Calculated properties

At the PET-MAD-S 1.6 (machine-learned potential) level, tetragonal NaBiS2 (space group I41/amd) (-2% biaxial strain parallel to (001)) shows an average volume per atom of 22.7 Å^3/atom.
According to MACE-MPA-0+D3(BJ) (machine-learned potential), trigonal In4Se3S (space group P3m1) (-1% biaxial strain parallel to (0001)) has an average volume per atom of 29.0 Å^3/atom.
At the GFN1-xTB (tight binding) level, trigonal GaAl2PAs2 (space group P3m1) shows an average volume per atom of 22.1 Å^3/atom.
At the GGA-PBE level, hexagonal AgAl (space group P-6m2) shows an average volume per atom of 16.9 Å^3/atom. Experiment gives AgAl (R-3m) a volume of 17.18 Å³/atom (diffraction).
At the GGA-PBEsol level, Zn4SeTe3 (space group I-42m) shows an average volume per atom of 26.4 Å^3/atom.
At the GGA-PBEsol level, cubic Cs2HfI6 (space group Fm-3m) (+1% biaxial strain parallel to (110)) shows an average volume per atom of 43.1 Å^3/atom. Experiment gives unstrained Cs2HfI6 (Fm-3m) a volume of 43.46 Å³/atom (diffraction).
According to SevenNet-0 (machine-learned potential), K2PbCuCl6 (space group Fm-3m) has an average volume per atom of 29.2 Å^3/atom.
According to MACE-MPA-0 (machine-learned potential), trigonal Ge3Si (space group P3m1) has an average volume per atom of 22.7 Å^3/atom.